| compound | space group | case | functional | remark | result | experimental value |
|---|---|---|---|---|---|---|
| AuGe2Si21O48 | C2 | - | r2SCAN meta-GGA | - | E_form -2.7 eV per atom | - |
| bismuth diselenide | C2/m | - | r2SCAN+rVV10 | - | volume per atom 28 Å3/atom | - |
| MgAl2Ge2 | P-3m1 | (0001) surface | r2SCAN meta-GGA | - | vacuum work function 4.0 eV | - |
| Li2NbOF5 | Cm | - | r2SCAN+rVV10 | - | minimum energy spacing between the highest and second-highest valence bands near the band edge 0.20 eV; smallest principal effective mass of holes 2.49 m0; largest principal effective mass of holes 43.43 m0; absolute VBM offset between spin channels 0.00 eV; energy separation between the highest and second-highest valence bands at the VBM k-point 0.48 eV | - |
| Rb3BiBr6 | Pnma | - | HSE06 hybrid DFT | - | calculated band gap E_g 4.0 eV | - |
| La3ZnN(120) | Pnma | - | r2SCAN meta-GGA | - | surface formation energy 0.9 J/m2 | - |
| Ti4AlC3 | P63/mmc | interstitial P | r2SCAN meta-GGA | - | E_b of one added P atom 0.27 eV; relaxation volume of one P interstitial 2.7 Å3; Δμ_tot of the cell upon incorporation of a single P atom 0.00 Bohr magnetons | - |
| CaPbSnO3 | Pnma | (011) surface | r2SCAN meta-GGA | - | surface formation energy 0.4 J/m2 | - |
| Cu3In2GaSe6 | C2 | Ni at the Cu position | r2SCAN, against HSE06's band edges | - | donor ionization energy 0.30 eV; depth of the defect's deepest level from the nearer band edge 0.30 eV; classical capture barrier 1.09 eV; photon energy at the acceptor emission maximum 0.58 eV | - |
| Mo3Sb7 | Im-3m | (411) surface | r2SCAN meta-GGA | - | vacuum work function 4.5 eV | - |
| CuCd2GaS4(110) | I-42m | - | r2SCAN meta-GGA | - | surface formation energy 0.5 J/m2 | - |
| TaPt2Cu | Pmmn | - | r2SCAN meta-GGA | - | incompressibility 255 GPa | - |
| TaFeIr2 | P4/mmm | - | r2SCAN meta-GGA | - | calculated density 17.89 g/cc; E_compound − E_competing phases 18 meV atom⁻¹; atomisation energy per atom 7.24 eV per atom; density of states at the Fermi level 0.38 per eV per atom | - |
| V4Al5 | C2/m | - | r2SCAN meta-GGA | - | incompressibility 118 GPa | - |
| CuSi | Immm | isolated Ga impurity | r2SCAN meta-GGA | - | enthalpy of solution of Ga -0.17 eV; E_sol(Ga) at the solubility limit -0.02 eV; V(cell with one Ga solute) − V(pristine cell) 2.3 Å3; enthalpy of solution at saturation relative to that from the pure element 0.16 eV | - |
| Dy5Mo2O12 | C2/m | - | r2SCAN meta-GGA | - | incompressibility 178 GPa | - |
| Sn3WO6 | C2/c | - | HSE06 hybrid DFT | - | E_form -1.4 eV per atom | - |
| La4Bi2O | I4mm | NM calculation | r2SCAN+rVV10 | - | calculated density 7.92 g/cc; atomisation energy per atom 5.17 eV per atom; density of states at the Fermi level 1.317 per eV per atom | - |
| orthorhombic CaVO3(100) | Pnma | - | r2SCAN meta-GGA | - | vacuum work function 4.1 eV | - |
| tetragonal perovskite barium titanate(210) | - | - | PET-MAD, on structures that it relaxed and DFT didn't | on (210), C next to Ba and Ti, H to O | co-adsorption energy of neighbouring CH4 fragments from a machine-learning interatomic potential at its own optimised geometries 0.37 eV | - |
| TaVW | P4/nmm | (103) surface | r2SCAN meta-GGA | - | surface formation energy 2.8 J/m2 | - |
| Ag2Ga2Te3S | C2 | neutral Te vacancy | r2SCAN+rVV10 | - | M_tot(with vacancy) − M_tot(pristine) 0.00 Bohr magnetons | - |
| ThMoSi2 | Pnma | (210) surface | r2SCAN+rVV10 | - | vacuum work function 3.9 eV | - |
| VMnCoGa(110) | P-43m | - | r2SCAN meta-GGA | - | hydrogen adsorption energy calculated with the r²SCAN functional -1.06 eV; oxygen adsorption energy calculated with the r²SCAN functional -2.05 eV; r2SCAN-calculated ΔΔE_ads(H − O) 0.99 eV | - |
| Na3Y(CO3)3(110) | Ama2 | - | r2SCAN+rVV10 | - | surface formation energy 0.9 J/m2 | - |
| Bi6O8Se | R-3 | - | HSE06 hybrid DFT | - | E_form -1.0 eV per atom | - |
| NaSbBr4 | P2/c | neutral Br vacancy, Br-rich limit | r2SCAN+rVV10 | - | defect formation energy 2.2 eV | - |
| KZnAs | P6_3/mmc | - | HSE06 hybrid DFT | - | volume per atom 27 Å3/atom | volume = 26.43 Å³/atom (diffraction) |
| C15 ScAl2 | - | - | r2SCAN meta-GGA | - | E_form -0.5 eV per atom | formation enthalpy = -0.4892 eV/atom (reaction calorimetry) |
| CaPt4Ga2(101) | P4_2/mnm | - | DFT (PBEsol) | - | vacuum work function 3.9 eV | - |
| VCuAl2(101) | P4/mmm | - | r2SCAN+rVV10 | - | surface formation energy 1.8 J/m2 | - |
| MgNi2Sb | P63/mmc | (10-12) surface, no spin | r2SCAN meta-GGA | - | surface formation energy 1.2 J/m2 | - |